N12-SX gives D019 YMg3 (space group P63/mmc) a computed band gap of 0.00 eV.
HSE03 predicts that the cesium lithium bismuth bromide CsLi2BiBr6 (space group R-3, rhombohedral) has a computed band gap of 4.03 eV.
Experimentally, unstrained HfO2 (phase not stated) has a band gap of 5.5 eV (approximate). HSE predicts that ferroelectric orthorhombic hafnia (-3% equibiaxial strain in (001), other strain components zero) has a computed band gap of 6.14 eV.
HSE gives Ta4Ti3 (space group P6/mmm) a computed band gap of 0.00 eV.
HSEsol predicts that the barium tin germanide Ba2SnGe (space group Amm2, orthorhombic) ((001)-plane biaxial strain: +2.25%) has a computed band gap of 0.00 eV.
TASK gives InAl2NP2 (space group I-4m2, tetragonal) (under uniaxial strain of -4.5% in the [001] direction) a computed band gap of 1.52 eV.
HSE predicts that the barium strontium iridium germanide BaSrIr2Ge6 (space group Amm2, orthorhombic) has a computed band gap of 0.00 eV.
MS-PBEl gives L10 ZnPt (in the MnPt lattice) a computed band gap of 0.00 eV.
r²SCAN gives the magnesium beryllium zinc sulfide MgBe2ZnS4 (space group P-42m, tetragonal) a computed band gap of 3.68 eV.
HSE gives Y4As3Sb (space group Cmmm, orthorhombic) a computed band gap of 0.00 eV.
GGA-PBEsol gives the vanadium lead oxide VPbO2 (space group R-3m, rhombohedral) (under uniaxial strain of -2% in the [11-20] direction) a computed band gap of 0.00 eV.
HSE gives CsSbBr6 (space group R-3, rhombohedral) a computed band gap of 2.14 eV.
HSE predicts that the indium aluminum selenide InAlSe2 (space group P-1, triclinic) has a computed band gap of 1.37 eV.
DFT-LDA predicts that InGaAl4N4P2 (space group Cm, monoclinic) has a computed band gap of 0.00 eV.
HSE gives GaAl3P3Sb (space group Cm) (at 1 GPa) a computed band gap of 1.06 eV.
Experiment gives unstrained SiP (Cmc21) a band gap of 1.71 eV. r2SCAN+D4 predicts that silicon phosphide (space group C2/m, monoclinic) (under uniaxial strain of +1.5% in the [010] direction) has a computed band gap of 1.10 eV.
r2SCAN+D3(BJ)-ATM gives the Pd-Cu-Zn compound PdCuZn4 (space group C2/m, monoclinic) a computed band gap of 0.00 eV.
GGA-PBEsol predicts that the thallium zinc fluoride Tl2ZnF4 (space group I4/mmm, tetragonal) has a computed band gap of 3.45 eV.
r²SCAN gives the hafnium titanium sulfide HfTiS4 (space group Imma, orthorhombic) a computed band gap of 0.17 eV.
HSE predicts that the potassium silver fluoride KAgF2 (space group R-3m, rhombohedral) has a computed band gap of 4.14 eV.
DFT-LDA gives the Ti-Co-Zn compound Ti3Co4Zn (space group R-3m, rhombohedral) a computed band gap of 0.00 eV.
vdW-DF3-opt1 predicts that CsRbK2Au2Sb2 (space group Pm, monoclinic) ((001)-plane biaxial strain: -1.5%) has a computed band gap of 0.98 eV.
sX-LDA predicts that the cesium aluminum sulfide CsAlS2 (space group C2/c, monoclinic) (under uniaxial strain of +2.4% in the [010] direction) has a computed band gap of 3.77 eV.
DD-r2SCANH predicts that GaBr2I (space group P-1) (at 4 GPa) has a computed band gap of 4.17 eV.